We ran PBE+D3(BJ) on Sn3S5Se in P3m1 and found that its ρ_calc is 4.773 g cm⁻³, its ⟨dNN⟩ is 2.602 Å, its unit-cell edge length a is 3.696 Å and its average distance from the Sn site to its 6 nearest neighbors is 2.607 Å.
When CrMoN2 in P-3m1 (ε = +2.25% along [1-100], all other strain components zero) is calculated with r²SCAN, the electronic density of states near the Fermi level (within about 0.2 eV) is 0.652 states/eV per atom and the ⟨vF⟩ is 4.460 10⁵ m/s.
When LiAsCr4O8 in Imm2 is calculated with GGA-PBEsol, the heat of formation is -1.8 eV atom⁻¹.
When B4NAs3 in R3m is calculated with MACE-MPA-0 (machine-learned potential), the atomic volume is 12 A^3/atom.
When MgCu2 in I4/mmm (+1.5% uniaxial strain along [100]) is calculated with PET-MAD-S 1.6 (machine-learned potential), the energy difference ΔE with respect to the unstrained lattice is 0.128 meV per atom and the σ (uniaxial, tension positive) is 0.239 GPa.
When Y2ScInN4 in P4mm is calculated with r2SCAN0, the calculated bandgap is 2.5 eV.
We ran GGA-PBEsol on In2AlNAs2 in P3m1 (pressure: 4.5 GPa) and found that its electronic density of states near the Fermi level (within about 0.2 eV) is 0.195 states/eV per atom.
When Sn2GeSi in R3m is calculated with GGA-PBE, the electronic density of states near the Fermi level (within about 0.2 eV) is 0.193 states/eV per atom and the ⟨vF⟩ is 5.012 10⁵ m/s.
When Mg3CdZn2Se6 in P3m1 is calculated with PET-OMat-S (machine-learned potential), the polycrystalline shear modulus in the Voigt-Reuss-Hill approximation is 18.14 GPa, the E_VRH is 48.25 GPa, the elastic stiffness constant C11 is 72.66 GPa, the elastic stiffness constant C12 is 37.04 GPa, the elastic stiffness constant C13 is 30.58 GPa and the elastic stiffness constant C33 is 83.63 GPa.
We ran r²SCAN on TiCrP in P-62m (at 5 GPa) and found that its atomic volume is 12 A^3/atom. In experiments on TiCrP (P-62m) at ambient pressure, the volume is 12.96 Å³/atom (diffraction).
When Mo4CoPtNi2 in P4/mmm is calculated with GGA-PBE, the electronic density of states near the Fermi level (within about 0.2 eV) is 0.753 states/eV per atom, the spin polarization near the Fermi level is 10.00 % and the largest local spin magnetic moment μ_spin is 0.895 Bohr magnetons.
When BAlAsN in P3m1 is calculated with r²SCAN, the calculated direct gap Eg,dir is 0.795 eV.